Simulation summary

Formula	Space group	Case	Method	Remark	Result	observed
nickel gallate	P3̄m1	-	rVV10	-	lowest optical phonon at the zone centre (negative if imaginary) 75.12 cm⁻¹	-
TiC	P-6m2	on the lattice of TiN	HSE	-	calculated band gap 0.0 eV	-
HfNb2S6	P-31m	-	r2SCAN+rVV10	-	density of states within about 0.2 eV of the Fermi level 0.536 states/eV per atom	-
MgIn₂TiO₆	R3	-	GGA-PBEsol	-	mean electron effective mass 0.38 m_e	-
VWCN	P3m1	+1.6% uniaxial strain along [11-20]	PBEsol+DMFT	-	largest lasting moment of a d shell in the paramagnet 0.098 μB; largest instantaneous moment of a d shell 1.732 μB; mass enhancement of the quasiparticles 1.189	-
Li2S	Pnma	-1% biaxial strain in the (100) plane	GGA-PBEsol	-	volume 14 Å³/atom	unstrained Li2S (Fm-3m): volume 15.62 Å³/atom (diffraction)
Cs₂POF₅	I4mm	-	HSE	-	calculated smallest direct gap 6.444 eV	-
aluminum niobate	P2/c	-	r2SCAN+D3(BJ)	without LO-TO splitting	highest zone-center phonon frequency 854 cm-1	-